Simulation summary

formula, space group, system, method, result, experiment
tetragonal AlCdZn, "P4mm, No. 99", -1% strain applied along the [110] axis, PBEsol, strain averaged over the two transverse directions 0.248 %, -
FeCo2Mn, P4mm, -, SevenNet-0 (machine-learned potential), elastic constant C44 167.3 GPa; Poisson's ratio from the Hill-averaged bulk and shear moduli 0.380; longitudinal sound speed in the polycrystalline material 7.552 km s⁻¹; transverse elastic wave velocity in the polycrystal 3.325 km s⁻¹; Θ_D (elastic) 511.7 K, -
tetragonal NbRuPb2O6, "P4/mmm, No. 123", -, PBE, lattice constant a 4.053 Å; length of lattice vector c 8.020 Å; density 8.879 g/cc; average nearest-neighbour interatomic distance 2.146 Å, -
cubic PbHfSr2O6, "Fm-3m, No. 225", -, r²SCAN, volume per atom 14.5 Å3/atom, -
CsCl-type AlIr, -, -, PBE, Poisson's ratio from the Hill-averaged bulk and shear moduli 0.326; longitudinal sound speed in the polycrystalline material 5.140 km s⁻¹; transverse elastic wave velocity in the polycrystal 2.612 km s⁻¹; Θ_D (elastic) 364.1 K, -
tetragonal Ge2SiN4, "I-42d, No. 122", -, HSE06@PBE, calculated band-gap energy 4.11 eV, -
AgAlO2, Pna21, -1.2% biaxial strain in the (010) plane, MACE-MPA-0 (machine-learned potential), volume per atom 13.1 Å3/atom, unstrained AgAlO2 (Pna21): volume = 12.73 Å³/atom (diffraction)
monoclinic Al5InN6, "Cm, No. 8", -, HSE06@PBE, calculated minimum direct band gap 3.924 eV, -
orthorhombic AlCuSiO4, "I2_12_12_1, No. 24", pressurized to 3 GPa, r²SCAN, m_e* 0.46 m₀, -
trigonal InBNSb, "P3m1, No. 156", ε_biax = +1.5% in the (11-20) plane, PBE, "density of states at the Fermi level 0.184 states/eV per atom; energy relative to the unstrained structure 4.675 meV atom⁻¹; average in-plane normal stress (+ tensile, − compressive) 2.614 GPa", -
monoclinic SnSi3O8, "C2/m, No. 12", -, PBEsol, ε(0) 13.8, -
monoclinic LiRbF2, "C2/c, No. 15", +0.8% strain applied along the [100] axis, PBEsol, lattice constant a 5.833 Å; unit-cell parameter b 11.09 Å; length of lattice vector c 7.762 Å; density 3.471 g/cc; average nearest-neighbour interatomic distance 2.074 Å; distance from lithium to the closest atom in its first coordination shell 1.810 Å, "LiRbF2 (C2/c): a = 5.83, b = 11.16, c = 7.86 Å (diffraction, on the paper's own axes)"